Simulation summary

Within DFT (PBE), ordered Mg0.25Zn0.75Se (space group Pm-3m) is found to have an atomic volume of 19.8 A^3/atom.
Fe1 Ni1 Pt2 (space group Cmmm) (-1% biaxial strain in the (001) plane) was studied in DFT (PBE), where its DOS within ~0.4 eV of E_F equals 1.122 states/eV per atom and its maximum local spin moment equals 3.054 Bohr magnetons.
Within vdW-DF-cx, ordered WS1.25Te0.75 (space group P3m1) (+1% uniaxial strain along [1-100]) is found to have an E(ε) − E(0) of 0.647 meV atom⁻¹ and a uniaxial stress (tension positive) of 1.378 GPa.
F6 Fe1 Mg1 Rb2 (space group R-3m) was studied in r2SCAN meta-GGA, where its maximum local spin moment equals 3.690 Bohr magnetons.
Within DFT (PBEsol), strontium metaniobate (space group P4/mmm) (+2.25% biaxial strain in the (001) plane, other dimensions held) is found to have an E(ε) − E(0) of 18.32 meV atom⁻¹ and an average in-plane stress (tensile positive) of 9.485 GPa.
Within MS2, C2 Ge2 Pb1 Si3 (space group P3m1) (at 4 GPa) is found to have a DOS within ~0.2 eV of E_F of 0.202 states/eV per atom.
Within MACE-MPA-0 (machine-learned potential), C5 Ta3 W2 (space group R-3m) (at 6 GPa) is found to have an atomic volume of 10.7 A^3/atom.
CdMg2ZnO4 (space group Pm) (+1.12% shear strain between [010] and [001]) was studied in MACE-MPA-0 (machine-learned potential), where its E(ε) − E(0) equals 0.158 meV atom⁻¹ and its τ equals 0.338 GPa.
Co3 Ni3 Pt2 (space group P-4m2) (-1.6% biaxial strain in the (001) plane) was studied in EAM (force field), where its atomic volume equals 11.5 A^3/atom.
In the lab, InP (F-43m) shows a highest zone-centre phonon of 304 cm⁻¹ (at room temperature, by Raman scattering, on a single crystal). Within DFT (PBE), wurtzite indium phosphide (space group P63mc) (remark: without LO-TO splitting) is found to have a highest optical phonon frequency at Γ of 314 1/cm.
Within DFT (PBE), B5AlSb6 (space group P3m1) is found to have a calculated E_g of 0.00 eV.
CrFeCo4Ge2 (space group R-3m) (on the lattice of CrFeRh4Ge2) was studied in DFT (PBEsol), where its average distance from each atom to its closest neighbor equals 2.559 Å and its avg. 1NN shell distance (Co site) equals 2.694 Å.